We ran r2SCAN on Mo₃Rh₂Co (P6̄m2) (external pressure of 2 GPa) and found that its lattice constant a is 2.724 Å, its lattice constant c is 13.06 Å, its density is 10.94 g/cm³, its mean distance to the nearest neighbour is 2.666 Å, its shortest distance from Rh to its first shell of neighbours is 2.721 Å and its longest distance from Rh to its first shell of neighbours is 2.724 Å.
We ran r2SCAN on HfMoN (P4/nmm) and found that its lattice constant a is 3.179 Å, its lattice constant c is 7.801 Å, its density is 12.15 g/cm³ and its mean distance to the nearest neighbour is 2.229 Å.
When Rh₂Sn₃Pb (Fmm2) (external pressure of 6 GPa) is calculated with r2SCAN, the lattice constant a is 5.680 Å, the lattice constant b is 9.134 Å, the lattice constant c is 8.972 Å, the density is 10.97 g/cm³, the mean distance to the nearest neighbour is 2.768 Å and the shortest distance from Sn to its first shell of neighbours is 2.752 Å.
We ran r2SCAN on Y₄Hf₃ZrSb₄ (C2/m) and found that its lattice constant a is 6.032 Å, its lattice constant b is 16.57 Å, its lattice constant c is 6.032 Å, its density is 8.097 g/cm³, its mean distance to the nearest neighbour is 3.054 Å and its β of the conventional cell is 90.32 °.
We ran r2SCAN on RbLiBr₂ (Immm) (external pressure of 3 GPa) and found that its lattice constant a is 4.109 Å, its lattice constant b is 7.135 Å, its lattice constant c is 15.11 Å, its density is 3.782 g/cm³, its mean distance to the nearest neighbour is 2.650 Å and its shortest distance from Br to its first shell of neighbours is 2.417 Å.
When MgAgGaSe3 (Cm) is calculated with r2SCAN, the lattice constant a is 13.77 Å, the lattice constant b is 4.075 Å, the lattice constant c is 6.034 Å, the density is 4.777 g/cm³, the mean distance to the nearest neighbour is 2.466 Å and the β of the conventional cell is 115.7 °.
Experimentally, unstrained InSe (P-6m2) has a = 4.005, c = 16.64 Å (X-ray diffraction). Experimentally, unstrained InSe (rhombohedral, R3m) has a density of 5.53 g/cm³. When ε-InSe (+2.4% biaxial strain parallel to (0001)) is calculated with r2SCAN+D3(BJ), the lattice constant a is 4.120 Å, the lattice constant c is 16.56 Å, the density is 5.288 g/cm³, the mean distance to the nearest neighbour is 2.668 Å, the shortest distance from In to its first shell of neighbours is 2.668 Å and the longest distance from In to its first shell of neighbours is 2.792 Å.
We ran PBEsol on V₃CrRu₄ (Im3̄m) and found that its lattice constant a is 5.937 Å, its density is 9.668 g/cm³ and its mean distance to the nearest neighbour is 2.571 Å.
We ran r2SCAN on Cu₄S₃O (I4̄2m) and found that its lattice constant a is 4.641 Å, its lattice constant c is 11.70 Å, its density is 4.830 g/cm³, its mean distance to the nearest neighbour is 2.101 Å, its shortest distance from Cu to its first shell of neighbours is 2.018 Å and its longest distance from Cu to its first shell of neighbours is 2.318 Å.
When ScGaZnO₄ (R3m) (-0.75% biaxial strain parallel to (0001)) is calculated with r2SCAN, the lattice constant a is 3.247 Å, the lattice constant c is 25.69 Å, the density is 5.184 g/cm³, the mean distance to the nearest neighbour is 1.961 Å, the shortest distance from Zn to its first shell of neighbours is 1.954 Å and the longest distance from Zn to its first shell of neighbours is 1.980 Å.
We ran r2SCAN on RbLaSnBr₆ (P312) (+1% biaxial strain parallel to (112̄0)) and found that its lattice constant a is 7.778 Å, its lattice constant c is 7.327 Å, its density is 3.596 g/cm³, its mean distance to the nearest neighbour is 3.016 Å, its shortest distance from Sn to its first shell of neighbours is 2.975 Å and its longest distance from Sn to its first shell of neighbours is 3.000 Å.
When Al₈P₅Sb₃ (Pm) is calculated with HSE06, the lattice constant a is 6.624 Å, the lattice constant b is 4.036 Å, the lattice constant c is 14.04 Å, the density is 3.256 g/cm³, the mean distance to the nearest neighbour is 2.425 Å and the β of the conventional cell is 90.00 °.